Cs3CoFeO5 in P3m1, No. 156
functional: r²SCAN+rVV10
ΔEf: -1.58 eV per atom

NbSe2Cl2 in C2/m
functional: r²SCAN+rVV10
ΔEf: -1.17 eV per atom

RaBa2Cl6 in Immm, No. 71
functional: r²SCAN0
ΔEf: -3.00 eV per atom

Mn2CrVTe4 in C2/c, No. 15
functional: r2SCAN meta-GGA
ΔEf: -0.50 eV per atom

ThRhGe in P-6m2, No. 187
functional: r2SCAN meta-GGA
ΔEf: -0.97 eV per atom

Cs2TlLuF6 in Fm-3m, No. 225
functional: r2SCAN meta-GGA
ΔEf: -3.33 eV per atom

RhIn4 in Amm2, No. 38
functional: r2SCAN meta-GGA
ΔEf: -0.31 eV per atom

AcTh2H6 in I4/mmm, No. 139
functional: r²SCAN+rVV10
ΔEf: -0.62 eV per atom

Ba4SrPtTl2 in Fmmm, No. 69
functional: DFT (PBE)
ΔEf: -0.44 eV per atom

PtGeTe in Pca21
functional: r2SCAN meta-GGA
ΔEf: -0.49 eV per atom

Ba5Ni2Pb in I4/mcm, No. 140
functional: r2SCAN meta-GGA
ΔEf: -0.18 eV per atom

post-perovskite CaIrO3
functional: DFT (PBE)
ΔEf: -1.68 eV per atom

AuTeBr7 in P-1, No. 2
functional: r²SCAN+rVV10
ΔEf: -0.28 eV per atom

VMn2H2 in P-3m1, No. 164
functional: DFT (PBEsol)
ΔEf: -0.14 eV per atom

La2Au6Sb3 in R-3m, No. 166
functional: r2SCAN meta-GGA
ΔEf: -0.58 eV per atom

Cr3FeB2 in Fdd2, No. 43
functional: DFT (PBE)
ΔEf: -0.37 eV per atom

rhombohedral PbZrO3 in R3c, No. 161
functional: vdW-DF-cx
ΔEf: -2.60 eV per atom

SmPd2Al3 in P6/mmm
functional: DFT (PBE)
ΔEf: -0.85 eV per atom

TaNb2S6 in P-31m, No. 162
functional: r²SCAN+rVV10
ΔEf: -1.19 eV per atom

ScRh3 in Pm-3m
functional: DFT (PBE)
ΔEf: -0.60 eV per atom
measured: formation enthalpy -206.8 kJ/mol (powder, direct synthesis calorimetry)

FeS in P42/mmc, No. 131
functional: r2SCAN meta-GGA
ΔEf: -0.47 eV per atom
measured: FeS (α, P-62c): formation enthalpy -100 kJ/mol (298 K)

PtTaTe5 in Cmcm, No. 63
functional: r²SCAN+rVV10
ΔEf: -0.39 eV per atom

Mn2RuPd3Pt6 in P-3m1
functional: r2SCAN meta-GGA
ΔEf: -0.30 eV per atom

MnPd3 in Fm-3m, No. 225
functional: r2SCAN meta-GGA
ΔEf: -0.29 eV per atom

Li7Sn3 in P21/m, No. 11
functional: r2SCAN meta-GGA
ΔEf: -0.43 eV per atom

LiPt2Be in P4/mmm
functional: r2SCAN meta-GGA
ΔEf: -0.71 eV per atom

La2BrCl2 in C2/m, No. 12
functional: HSEsol
ΔEf: -2.03 eV per atom

NaCuFe2O4 in P21
functional: r2SCAN meta-GGA
ΔEf: -1.45 eV per atom

BaCoAs in P63/mmc, No. 194
functional: DFT (PBE)
ΔEf: -0.51 eV per atom

CaMgAl in Imma, No. 74, spin polarization neglected
functional: r2SCAN meta-GGA
ΔEf: -0.21 eV per atom

V3AsCl3 in R-3m, No. 166
functional: r2SCAN meta-GGA
ΔEf: -1.05 eV per atom

MnCr3V3O7(OH)7 in P1, No. 1
functional: r²SCAN+U+rVV10
ΔEf: -1.91 eV per atom